[DFT-LDA] 4Hc-TaSe₂, two-dimensional (2D) nanosheet, number of layers: 2: workfunction = 5.68 eV; vs experiment: TaSe2 (P63/mmc): work function 5.5 eV (film, 4 layers, in-situ ultraviolet photoemission)
[DFT-LDA] GeSi₄C [Imm2, No. 44], (010) slab, t_film = 7.3 Å: electronic DOS in a window of about ±0.2 eV centered on the Fermi energy = 0.197 states/eV per atom
[DFT (PBE)] Sc₃InN₄ [R3̄m, No. 166], (112̄0) slab, t_film = 4.8 Å: workfunction = 3.59 eV
[r2SCAN meta-GGA] alpha-cristobalite SiO2 [P41212], (001) surface, 5.3 Å film: specific surface energy = 2.22 J m⁻²; vs experiment: SiO2 (amorphous): mean surface energy 0.259 J/m² (296 K, surface in air, HF solution calorimetry)